| crystal | symmetry | system | measured | functional | remark | result |
|---|---|---|---|---|---|---|
| HfVW2 | F-43m | - | - | rSCAN | - | D(E) averaged from about 0.2 eV below to about 0.2 eV above E_F 1.195 states/eV per atom; mean Fermi speed 4.763 10⁵ m/s |
| CoPd5 | P-62m, #189 | - | - | HSE | - | net magnetic moment μ 0.67 μB per atom |
| Sr2CdI6 | C2/m | - | - | HSE | doubtful: it includes the strain energy of another functional's geometry | formation energy per atom -1.56 eV per atom |
| Mg3SSe2 | P3m1, #156 | - | - | WC | - | effective mass of electrons 0.21 mₑ |
| Al2ScZn | F-43m, #216 | - | - | r²SCAN | - | average volume per atom 17.0 Å³/atom |
| Li2TlAlSe4 | I-4 | -3% biaxial strain in the (001) plane | - | r²SCAN | - | calculated direct band gap 1.797 eV |
| TiGe3O8 | C2/m | - | - | r2SCAN+SOC | - | calculated direct band gap 2.420 eV |
| chalcostibite CuS2Sb | Pnma, #62 | -2.4% biaxial strain in the (100) plane | unstrained CuS2Sb (Pnma): volume 20.69 Å³/atom (diffraction) | PET-OMat-S+D3(BJ) (machine-learned potential) | - | average volume per atom 19.4 Å³/atom |
| Pt2S3TaTe3 | Cm, #8 | - | - | mBEEF | - | D(E) averaged from about 0.4 eV below to about 0.4 eV above E_F 0.424 states/eV per atom |
| N3TaTi2 | Immm, #71 | - | - | r²SCAN | - | D(E) averaged from about 0.2 eV below to about 0.2 eV above E_F 0.411 states/eV per atom; polarization-averaged intraband plasma energy 8.668 eV; ρ × λ (directional average) 5.432 10⁻¹⁶ Ω m² |
| KBeSb | P63/mmc | - | - | GGA-PBEsol | - | Debye temperature from elastic constants 291.5 K |
| AgIn2 | R-3m, #166 | - | - | LDA | doubtful: it includes the strain energy of another functional's geometry | formation energy per atom 0.08 eV per atom |
| tetragonal PtS | - | +2% uniaxial strain along [100], other dimensions held | - | rVV10 | - | strain-induced change in total energy 4.360 meV per atom; σ (uniaxial, tension positive) 3.574 GPa |
| AlHgIS | P3m1, #156 | - | - | r²SCAN | - | average volume per atom 30.4 Å³/atom |
| AgAlC4N2P2 | Cmm2, #35 | - | - | AM05 | - | calculated band gap E_g 3.23 eV |
| AlIn2N4Sc | R3m, #160 | -1% biaxial strain in the (0001) plane | - | HSE | - | calculated band gap E_g 2.78 eV |
| CaMg3Se4 | Cm, #8 | - | - | vdW-DF3-opt1 | - | calculated band gap E_g 2.47 eV |
| CdI2-type HfS2 | - | -0.75% biaxial strain in the (0001) plane | unstrained HfS2 (CdI2 type, P-3m1): a = 3.635 Å; unstrained HfS2 (P-3m1): density 6.18 g/cm³ (pycnometry) | r2SCAN+D3(BJ) | - | unit-cell parameter a 3.593 Å; unit-cell parameter c 5.883 Å; D_calc 6.126 g/cm^3; avg. NN distance r_NN 2.528 Å; shortest bond length from Hf to its first coordination sphere 2.528 Å; d_max from Hf to its first coordination shell 2.528 Å |
| CuNbPt | P-6m2, #187 | - | - | BLYP | - | D(E) averaged from about 0.2 eV below to about 0.2 eV above E_F 0.768 states/eV per atom; mean Fermi speed 4.557 10⁵ m/s |
| SrCa2As2 | P-3m1 | - | - | optB88-vdW | - | K_0 39 GPa |
| InNTi3 | Pm-3m, #221 | - | - | GGA-PBEsol | - | D(E) averaged from about 0.4 eV below to about 0.4 eV above E_F 1.101 states/eV per atom |
| CdCl4K2 | C2/m, #12 | - | - | LDA | doubtful: it relaxed to a cell whose proportions differ from the given one's by over 8% | hole conductivity effective mass (directional harmonic mean) 1.196 mₑ; modulus of rigidity (Hill average) 14.57 GPa; E_Hill 37.49 GPa; highest zone-center phonon frequency of the computed cell 246.1 cm-1; polycrystalline Poisson's ratio ν (Hill average) 0.286; longitudinal wave speed c_L in a polycrystal 3.908 km/s |
| ZnNbCu4 | F-43m | - | - | r²SCAN | - | formation energy per atom 0.09 eV per atom |
| Ga | Cmcm, #63 | at 9 GPa | - | LDA+SOC | - | D(E) averaged from about 0.2 eV below to about 0.2 eV above E_F 0.326 states/eV per atom; mean Fermi speed 14.20 10⁵ m/s |